Computed values

Calculations on SnGeS4 (P2/m) (shear strain of +2.25% between the [010] and [001] directions) with LDA yield an E_strained − E_unstrained of 1.797 meV/atom and a shear stress σ_s of 1.281 GPa.

Calculations on Ni2PtCo9 (P4/mmm) with PBEsol yield an average volume per atom of 10.8 Å³/atom.

Calculations on FeBiO3 (R3m) with r2SCAN yield an average volume per atom of 13.2 Å³/atom. As measured, FeBiO3 (R3c) has a volume of 12.46 Å³/atom (298 K, diffraction).

With PBEsol, we obtain for CdZn4S5 (R3m) (+1.5% shear strain between [0001] and [1-100]) a computed minimum direct energy gap of 1.530 eV. As measured, CdZn4S5 (alloy, F-43m) has a band gap of 3.25 eV (film, 190 nm, optical absorption).

With PBE, we obtain for PtNi (P-6m2) a length of lattice vector a of 2.721 Å, a lattice constant c of 4.248 Å, a density of 15.47 g cm⁻³ and a mean nearest-neighbour (NN) spacing of 2.642 Å.

With PBEsol, we obtain for wurtzite MgO (P63mc) (-1.6% uniaxial strain along [1-100]) an average volume per atom of 11.8 Å³/atom. In the lab, unstrained MgO (Fm-3m) shows a volume of 9.33 Å³/atom (298 K, diffraction).

With PET-OMat-S (machine-learned potential), we obtain for ZnGeN2 (R3m) an average volume per atom of 11.9 Å³/atom. Measurements on ZnGeN2 (Pna21) find a volume of 11.40 Å³/atom (diffraction).

Calculations on GeSi2N4 (Pm) with PBE yield an average volume per atom of 11.3 Å³/atom.

Calculations on CSi3 (P3m1) (-0.5% strain applied along the [0001] axis) with Tersoff (force field) yield an average volume per atom of 14.4 Å³/atom.

With PBE+D3(BJ), we obtain for Nb3WSe7Te (P3m1) (+0.75% isotropic strain within the (0001) plane) an E_strained − E_unstrained of 1.162 meV/atom and a ⟨σ_∥⟩ (tension positive) of 1.324 GPa.

Calculations on Fe4CdB4Pb (Cmmm) (at 16 gigapascals) with r2SCAN yield a net magnetic moment μ of 0.56 μB/atom.

Calculations on V2CrRb3O8 (P-3m1) with PBE+U yield an average volume per atom of 16.6 Å³/atom.

With rVV10, we obtain for Mo3S4Se2 (P-3m1) (remark: without LO-TO splitting) an ω_max(Γ) of 378 cm-1.

With PW91, we obtain for Ta2Sc3N3O4 (I-4m2) (remark: doubtful: it includes the strain energy of another functional's geometry) an E_f of -2.04 eV/atom.

Calculations on Hg3Pb3STe5 (Pmmm) with WC (remark: doubtful: it includes the strain energy of another functional's geometry) yield an E_f of -0.20 eV/atom.

Calculations on SnGeO4 (Cmmm) with GW (G₀W₀@PBE) yield a computed E_gap of 2.64 eV.